rhenium ditelluride (space group P-3m1) by LDA -> calculated band gap 0.00 eV
Zr8C3N5 (space group C2/m), ordering with C2/m symmetry, 46% of pairs unlike by WC -> average DOS within approximately ±0.4 eV of the Fermi level 0.267 states/eV per atom
TiSnS4 (space group Cm), -2% biaxial strain in the (100) plane by PBE+D3(BJ) -> atomic volume 20.2 Å^3/atom
SnGeBi4Te8, atomically thin sheet, uniaxial strain of -1% in the sheet plane, transverse to the shortest primitive vector by PBEsol -> in-plane transverse strain 0.274 %
In3P2As (space group Pmm2), -2% equibiaxial strain in (001) by rev-vdW-DF2 (remark: doubtful: the gap is so narrow that the bands may be crossed or inverted) -> calculated E_g^dir 0.098 eV
SnPb3Se4 (space group P4/mmm), ε_[110] = +0.8%, uniaxial by HSE06 -> calculated E_g^dir 0.394 eV
orthorhombic SiS2 (space group Ibam) by PET-MAD-S 1.6 (machine-learned potential) (remark: doubtful: it includes the strain energy of another functional's geometry) -> ΔH_f -0.78 eV/atom; vs lab value: formation enthalpy = -250 kJ/mol, or -0.88 eV/atom (298 K, thermochemical tables)
Pd6AlBBi (space group P-6) by LAK -> average DOS within approximately ±0.2 eV of the Fermi level 0.286 states/eV per atom